DFT results

When SrCdAsF in P4/nmm is calculated with HSE06@PBE, the calculated smallest direct gap is 1.726 eV.
We ran PBE+D3(BJ) on 4H-ZnS in P6_3mc ((0001) plane strained biaxially by -0.75%) and found that its volume is 19.6 Å³ per atom. In the lab, unstrained ZnS (4-layer polytype, P63mc) shows a volume of 19.81 Å³/atom (diffraction).
When SrHfH6 in C2/m is calculated with GGA-PBEsol (remark: doubtful: it includes the strain energy of another functional's geometry), the energy of formation is -0.40 eV per atom.
We ran SCAN on ordered In0.75Ga0.25As in P-43m (remark: doubtful: so small a gap may close between the k-points) and found that its calculated band gap is 0.04 eV. As measured, In0.75Ga0.25As (alloy, F-43m) has a band gap of 0.57 eV (13 K, photoluminescence).
We ran r²SCAN on MgSO4 in Cmcm ((001) plane strained biaxially by -1%) and found that its volume is 10.8 Å³ per atom. In the lab, unstrained MgSO4 (Cmcm) shows a volume of 10.96 Å³/atom (4 K, diffraction).
When tetragonal Nb5Ge3 ((001) plane strained biaxially by -2%) is calculated with r²SCAN, the strain normal to the (001) plane is 1.696 %.
We ran GGA-PBEsol on Mg2PtAg in P4/mmm (+5.4% shear strain between [100] and [001]) and found that its density of states within about 0.2 eV of the Fermi level is 0.331 states/eV per atom, its mean Fermi velocity is 7.893 10⁵ m/s and its shear stress is 3.776 GPa.
We ran GGA-PBEsol on In2Ga4ScAlSe12 in P1 (-1.5% biaxial strain in the (010) plane) and found that its longest distance from Ga to its first shell of neighbours is 2.978 Å and its strain normal to the (010) plane is 2.392 %.
We ran DFT-LDA on Fe5Co2Ni3 in P2/m (ε_[010] = +2%, uniaxial) and found that its net moment is 1.79 μB per atom.
When AuCuCl2 in P3m1 is calculated with GGA-PBE, the volume is 22.5 Å³ per atom.
We ran SCAN on Mg4HfSiO8 in F-43m and found that its energy of formation is -3.22 eV per atom.
When rutile HfO2 is calculated with r²SCAN, the energy relative to the C2/m structure is -44.01 meV/atom.
We ran PBE+D3(BJ) on NbWS4 in P-6m2 and found that its density is 6.233 g/cm³, its mean distance to the nearest neighbour is 2.434 Å, its lattice constant a is 3.224 Å, its lattice constant c is 11.99 Å and its mean distance from the Nb site to its 6 nearest neighbours is 2.448 Å.
We ran r²SCAN on InAl2Sb3 in P3m1 (in the InGa2Sb3 lattice) and found that its mean distance to the nearest neighbour is 2.696 Å and its mean distance from the Al site to its 4 nearest neighbours is 2.691 Å.
When a sheet of Sn2PNCl2 is calculated with HSE06@PBE (remark: doubtful), the ionization potential is 6.26 eV.
We ran r²SCAN on WHf2SiO8 in Pm and found that its shortest distance from W to its first shell of neighbours is 1.944 Å and its longest distance from W to its first shell of neighbours is 2.084 Å.
When W2MoO9 in Cmmm (-1% biaxial strain in the (001) plane) is calculated with GGA-PBE (remark: doubtful: the gap is so narrow that the bands may be inverted), the mean electron mass is 0.23 electron masses.
When Ta2O5 in Pmmn is calculated with DFT-LDA, the density is 7.706 g/cm³, the mean distance to the nearest neighbour is 1.925 Å, the lattice constant a is 3.821 Å, the lattice constant b is 12.95 Å, the lattice constant c is 3.848 Å and the shortest distance from Ta to another atom is 1.895 Å. As measured, Ta2O5 (phase not stated) has a density of 8.2 g/cm³ (printed as specific gravity).
We ran GGA-PBE on ordered Sr0.5Ba0.5TiO3 in Amm2 (remark: without LO-TO splitting) and found that its top optical phonon is 687 cm⁻¹.
When MnFeNi6 in P4/mmm is calculated with DFT-LDA, the density of states within about 0.2 eV of the Fermi level is 0.903 states/eV per atom, the spin polarisation near the Fermi level is -17.16 % and the largest spin moment on one atom is 2.953 μB.
We ran GGA-PBE on ordered Hf0.5Zr0.5Se2 in I-4m2 (remark: doubtful: the gap is so narrow that the bands may be crossed or inverted) and found that its calculated smallest direct gap is 0.400 eV.
When InGaSe2 in I222 (+3.6% biaxial strain in the (001) plane) is calculated with PET-OMAD-S (machine-learned potential), the volume is 25.5 Å³ per atom.
We ran PBE0@PBE on HfPtS4 in P2/m ((100) plane strained biaxially by -1%) and found that its calculated smallest direct gap is 2.376 eV.
When ordered Sr0.5Ba0.5NbO3 in P4/mmm is calculated with DFT-LDA, the volume is 13.0 Å³ per atom.
When In2GeSiO7 in Cm ((001) plane strained biaxially by -1.5%) is calculated with r²SCAN, the volume is 12.3 Å³ per atom.
We ran RPBE on a sheet of WTaTe4 (-0.75% biaxial strain in its plane) and found that its density of states within about 0.2 eV of the Fermi level is 0.263 states/eV per atom.
We ran MACE-MPA-0+D3(BJ) (machine-learned potential) on Bi3Sb5 in R3m ((0001) plane strained biaxially by +0.75%) and found that its volume is 31.9 Å³ per atom.
We ran rSCAN on TaNb2CN2 in C2 (remark: doubtful: it includes the strain energy of another functional's geometry) and found that its energy of formation is -1.05 eV per atom.
When Sc2NiSe4 in Fd-3m is calculated with GGA-PBE (remark: not the ground state), the density is 4.768 g/cm³, the mean distance to the nearest neighbour is 2.480 Å, the lattice constant a is 10.90 Å and the mean distance from the Ni site to its 4 nearest neighbours is 2.390 Å.
When ordered GaP0.5Sb0.5 in Cm is calculated with r²SCAN, the density of states within about 0.2 eV of the Fermi level is 0.318 states/eV per atom.
We ran r²SCAN on K2NaCl3 in P-3m1 ((0001) plane strained biaxially by +0.75%) and found that its calculated band gap is 5.80 eV.
We ran PET-OMat-S (machine-learned potential) on LiMgAuSn in F-43m (remark: without LO-TO splitting) and found that its top optical phonon is 288 cm⁻¹.